Computed values

ZrCo2 in Fd-3m, +1.5% biaxial strain in the (001) plane
functional: DFT (r2SCAN)
calculated E_gap: 0.00 eV

Li2SbVO6 in R-3, on the lattice of Li2SbNbO6
functional: hybrid DFT (HSE06)
calculated E_gap: 2.58 eV

MoW2Se9 in Cmmm, #65
functional: AM05
calculated E_gap: 0.00 eV

Zn3S2Se in P3m1
functional: GW (G₀W₀@PBEsol)
calculated E_gap: 2.30 eV

Ba2CaWO6 in I4/m, +1.2% biaxial strain in the (110) plane
functional: HSE06@PBE
calculated E_gap: 4.68 eV
measured: unstrained Ba2CaWO6 (I4/m): optical gap = 3.6 eV (at room temperature, from the onset of optical absorption)

BiSbTe3, 2D form, under an in-plane biaxial strain of +1.5%
functional: GLLB-SC
calculated E_gap: 1.31 eV

Cu2WS4 (copper tungsten sulfide), 2D form
functional: PW91+U
calculated E_gap: 1.73 eV

HfSnS4 in P-3m1, #164
functional: hybrid DFT (HSE06)
calculated E_gap: 1.73 eV

HfTi2SiO8 in Pmmm, at 7.5 GPa
functional: LAK
calculated E_gap: 1.80 eV

NbTiSi2 in P-6m2
functional: DFT (PBE)
calculated E_gap: 0.00 eV

Na4H3F in Pm-3m, #221
functional: DFT (PBE)
calculated E_gap: 3.87 eV

ordered Ga0.2Al0.8Sb in R3m, #160
functional: hybrid DFT (HSE06)
calculated E_gap: 1.38 eV
measured: Ga0.2Al0.8Sb (alloy, F-43m): band gap = 1.49 eV (300 K, cast ingot, p-type 8.6e17 to 2.8e18 cm-3, optical)

ordered WS0.5Se1.5 in Pmn2_1, #31, (001) biaxial strain, ε = -0.75%
functional: DFT (r2SCAN)
calculated E_gap: 0.98 eV

Ba3HfTi2O9 in P4/mmm, at 15 GPa
functional: hybrid DFT (HSE06)
calculated E_gap: 3.35 eV

YLuO3 in P3m1, #156
functional: revPBE
calculated E_gap: 4.02 eV

Sc3AlO6 in R3, #146
functional: DFT (PBE)
calculated E_gap: 4.42 eV

delafossite PdCoO2 in R-3m, #166, external pressure of 12 GPa
functional: optB88-vdW
calculated E_gap: 0.00 eV
measured: PdCoO2 (delafossite, R-3m) at ambient pressure: band gap = 0 eV (metallic, no gap)

PbZrNAs in P3m1, at 2 GPa
functional: rev-vdW-DF2
calculated E_gap: 0.00 eV

TaSi5Ge6 in P-4m2, at 6 GPa
functional: DFT (PBE)
calculated E_gap: 0.00 eV

Cs2HfI6 in Fm-3m, +1% biaxial strain in the (110) plane
functional: PBE0@PBE
calculated E_gap: 3.95 eV

4H-zinc monosulfide in P6_3mc, #186
functional: HSE06@PBE
calculated E_gap: 3.18 eV
measured: band gap = 3.85 eV (4H)

SnSSe in P63mc, at 1 GPa
functional: r2SCAN+D3(BJ)
calculated E_gap: 0.00 eV
measured: SnSSe (alloy, P-3m1): band gap = 1.59 eV (nanostructure, diffuse reflectance)

wurtzite SiGe in P63mc
functional: optB88-vdW
calculated E_gap: 0.47 eV
measured: Si0.5Ge0.5 (alloy, amorphous): optical gap = 1.45 eV (film, hydrogenated a-Si,Ge:H, about 50 at.% Ge, glow discharge, Tauc plot)

ordered MoS0.5Se1.5 in P-3m1, #164, P-3m1-ordered, unlike-pair fraction 20%
functional: HSE06@PBE
calculated E_gap: 0.93 eV

Ti3Co3Ge2Si in P-6, +4.5% shear strain between [11-20] and [1-100]
functional: RPBE
calculated E_gap: 0.00 eV

HfNbCr2Mo4 in P4/mmm, #123, using the HfNbW2Mo4 cell parameters
functional: DFT (r2SCAN)
calculated E_gap: 0.00 eV

CdO, sheet, +1.2% biaxial strain in its plane
functional: hybrid DFT (HSE06)
calculated E_gap: 0.89 eV

orthorhombic nickel monosilicide in Pnma, #62, external pressure of 2.5 GPa
functional: DFT (PBE)
calculated E_gap: 0.00 eV
measured: NiSi (Pnma) at ambient pressure: band gap = 0 eV (metallic, no gap)

CuZnO2 in Pmma, #51
functional: rev-vdW-DF2
calculated E_gap: 0.00 eV

GeSi6C7 in R3m, #160, under uniaxial strain of +1% in the [11-20] direction
functional: HSE06+D3(BJ)
calculated E_gap: 2.50 eV

Li6InAuS4 in R-3, #148
functional: DFT (PBEsol)
calculated E_gap: 1.30 eV

NbRuNiSi2 in I-4m2, #119
functional: DFT (PBE)
calculated E_gap: 0.00 eV